Simulation summary

formula, symmetry, experiment, functional, V/N [Å^3/atom]
Lu15GaO16Se8, Cm, -, r²SCANh, 16.1
Li3Pd2Ga, I41/amd, -, DFT (r2SCAN), 13.8
Hf2MoAl, P4/mmm, -, DFT (r2SCAN), 18.6
Y3TaN4, Cmmm, -, r²SCAN+rVV10, 13.2
MoBe4, I4/mmm, -, DFT (r2SCAN), 9.2
Cu2BeSiS4, I-42m, -, r²SCAN+rVV10, 16.4
Ca2RhZn3, R-3m, -, r²SCAN+rVV10, 18.3
stannite CuZn2InSe4, -, -, r²SCAN+rVV10, 23.3
Hf3AsN, Cmcm, -, DFT (r2SCAN), 16.0
NbIr, Pmma, NbIr (P4/mmm): volume 15.66 Å³/atom (diffraction), DFT (r2SCAN), 15.9
delta-BiB3O6, -, BiB3O6 (C2): volume 11.13 Å³/atom (diffraction), DFT (r2SCAN), 8.8
Li4Hf3S8, R-3m, -, r²SCAN+rVV10, 18.5